Compound & Space group & System & Functional & Remark & Result & measured \\
\hline
TiVS$_{2}$Se$_{2}$ & P$\bar{3}$m1 & keeping the HfVS$_{2}$Se$_{2}$ lattice & DFT (LDA) & - & total magnetic moment per atom 0.09 μB per atom & - \\
Fe$_{2}$Pd$_{8}$Co & C2/m & - & MACE-MPA-0 (machine-learned potential) & - & K$_{0}$ 164 GPa & - \\
CrAl & I4$_{1}$/amd & - & PBEsol+DMFT & - & long-time d-shell moment in the paramagnet (maximum over sites) 1.876 μ_B; instantaneous d-shell moment (maximum over sites) 2.686 μ_B; quasiparticle mass enhancement 3.741 & - \\
InGa$_{6}$P$_{7}$ & I$\bar{4}$m2 & +2% biaxial strain in (110), no Poisson relaxation & DFT (r2SCAN) & - & conduction-band effective mass 0.11 m_e & - \\
Mn$_{2}$Co$_{4}$AlGe & P4/mmm & - & PET-OMat-S (machine-learned potential) & - & V/N 11.6 Å^3/atom & - \\
GePb$_{8}$C$_{3}$ & P3m1 & -0.5% isotropic strain within the (0001) plane & LAK & - & density of electronic states g(E) within roughly 0.4 eV on either side of the Fermi level 0.401 states/eV per atom & - \\
Ti$_{2}$Fe$_{2}$RhNiAl$_{2}$ & P$\bar{4}$m2 & - & PET-OMat-S (machine-learned potential) & - & frequency of the lowest Γ-point optical mode (negative values denote imaginary frequencies) 158.3 cm^-1 & - \\
HgO & P63mc & - & r²SCAN+D3(BJ) & doubtful: it relaxed to a cell whose proportions differ from the given one's by over 8% & V/N 16.8 Å^3/atom & HgO (Imm2): volume 16.13 Å³/atom (diffraction) \\
LuMnOTe2 & C2/m & - & PET-OMat-S (machine-learned potential) & - & frequency of the lowest Γ-point optical mode (negative values denote imaginary frequencies) 37.13 cm^-1 & - \\
CuGe$_{2}$SSe$_{2}$ & Imm2 & - & hybrid DFT (HSE06) & - & theoretical electronic band gap 0.00 eV & - \\
LiCd2InTe4 & I-42m & - & DD-r²SCANH & - & theoretical minimum direct band gap 2.259 eV & - \\
Y$_{2}$O$_{3}$ & Pbca & - & DFT (r2SCAN) & without LO-TO splitting & highest optical phonon frequency at Γ 606 cm^-1 & Y2O3 (Ia-3): highest zone-centre phonon 592 cm⁻¹ (powder, Raman) \\
Pt$_{2}$NiAl$_{3}$ & Ibam & - & DFT-PBEsol & - & density of electronic states g(E) within roughly 0.4 eV on either side of the Fermi level 0.509 states/eV per atom; relative energy vs. P$\bar{4}$m2 ordering 11.95 meV per atom & - \\
Ge$_{2}$Te$_{5}$ & C2/m & - & hybrid DFT (HSE06) & - & ΔE$_{f}$ 0.01 eV atom⁻¹ & - \\
BaCo$_{3}$O$_{4}$ & Cmmm & - & PET-OMat-S (machine-learned potential) & without LO-TO splitting & highest optical phonon frequency at Γ 704 cm^-1 & - \\
ilmenite NiTiO3 & R-3 & +2% uniaxial strain along [0001] & hybrid DFT (HSE06) & - & total magnetic moment per atom 0.40 μB per atom & unstrained NiTiO3 (R-3): saturation moment per atom 0.446 μB (in a saturating field, 1.5 K, pulsed-field magnetisation) \\
V$_{5}$Ru$_{4}$Co & P4/mmm & - & DFT-PBEsol & - & V/N 12.8 Å^3/atom & - \\
ZrAuSn & P6$_{3}$mc & - & DFT (r2SCAN) & - & V/N 21.0 Å^3/atom & - \\
Sn2CrTe2F2 & P-4m2 & +4.5% biaxial strain in the (001) plane, other dimensions held & hybrid DFT (HSE06) & not the ground state & theoretical electronic band gap 0.00 eV & - \\
UV$_{2}$ & Fd$\bar{3}$m & - & PBEsol+SOC & - & density of electronic states g(E) within roughly 0.2 eV on either side of the Fermi level 1.880 states/eV per atom & - \\
In$_{5}$N$_{3}$As$_{2}$ & I4/mmm & - & DFT-PBEsol & - & density of electronic states g(E) within roughly 0.2 eV on either side of the Fermi level 0.408 states/eV per atom & - \\
TcPt3O6 & Cmmm & +3% biaxial strain in the (010) plane, other dimensions held & DFT (r2SCAN) & - & density of electronic states g(E) within roughly 0.2 eV on either side of the Fermi level 0.321 states/eV per atom; elastic strain energy 33.14 meV per atom; half-trace of the in-plane stress tensor (compression negative) 14.64 GPa & - \\
scheelite-type YVO$_{4}$ & I4$_{1}$/a & - & hybrid DFT (HSE06) & - & theoretical electronic band gap 4.49 eV & YVO4 (I41/amd): band gap 3.5 eV \\
Zr4Fe2Pt2SbAs3 & C2 & -1.5% biaxial strain in the (100) plane & DFT-PBEsol & - & V/N 17.9 Å^3/atom & - \\